Simulation summary

- TaVGe (space group Imma): MS0 (remark: doubtful: it includes the strain energy of another functional's geometry) enthalpy of formation -0.30 eV atom⁻¹
- rhombohedral bismuth(III) selenide, +3% uniaxial strain along [1-100], other dimensions held: GFN1-xTB (tight binding) elastic strain energy 5.474 meV/atom, uniaxial stress (tension positive) 2.214 GPa
- LuOH (space group F-43m): HSE06 (remark: doubtful: it includes the strain energy of another functional's geometry) enthalpy of formation -2.38 eV atom⁻¹
- Sn2CdMgCs4 (space group C2/m), C2/m order with 33% unlike pairs: PET-OMAD-S (machine-learned potential) cell volume per atom 44.2 A^3/atom
- SnCu2S2Te (space group Imm2): r2SCAN0 theoretical band-gap energy 1.56 eV
- Ga2HgCoSr (space group P4/mmm): TM enthalpy of formation -0.26 eV atom⁻¹
- Sn3Cu3Pd4Ni2 (space group P3m1): LDA density of states within about 0.4 eV of the Fermi energy 0.500 states/eV per atom
- Nb5Mn (space group P4/mmm): HSE06 theoretical band-gap energy 0.00 eV
- Pd5Co (space group P-62m), spins parallel: BLYP density of states within about 0.4 eV of the Fermi energy 1.516 states/eV per atom, spin polarisation in the vicinity of the Fermi level -56.57 %, maximum atom-resolved spin moment 2.238 μ_B
- Nb8Rh (space group I4/mmm): BEEF-vdW enthalpy of formation -0.14 eV atom⁻¹
- RuNi2Pt2Pd (space group P4/mmm), -2% biaxial strain in the (001) plane: PBEsol out-of-plane strain ε_⊥ for the (001) orientation 2.487 %
- fluorite TiO2 (space group Fm-3m): r2SCAN theoretical band-gap energy 1.54 eV [experiment: TiO2 (anatase, I41/amd): band gap 3.23 eV]
- Ti3Cu4 (space group I4/mmm), +2.4% biaxial strain in the (001) plane: PBEsol+SOC density of states within about 0.2 eV of the Fermi energy 0.541 states/eV per atom, maximum atom-resolved spin moment 0.259 μ_B, maximum absolute site-resolved orbital moment m_orb 0.003 μ_B [experiment: unstrained Ti3Cu4 (I4/mmm): ordered moment 0.17 μB (single crystal, for Ti, 5 K, single-crystal neutron diffraction)]
- Pb7S5Se2 (space group C2/m), +3% biaxial strain in the (001) plane: HSE03+SOC theoretical band-gap energy 0.00 eV
- GaAl2Zn3Pt6 (space group Cmmm): GAM (remark: doubtful: it includes the strain energy of another functional's geometry) enthalpy of formation -0.70 eV atom⁻¹
- UKF6 (space group R-3): PBEsol unit-cell edge length a 7.652 Å, lattice parameter c 7.963 Å, crystal density 4.826 g/cm³, mean nearest-neighbour distance 2.172 Å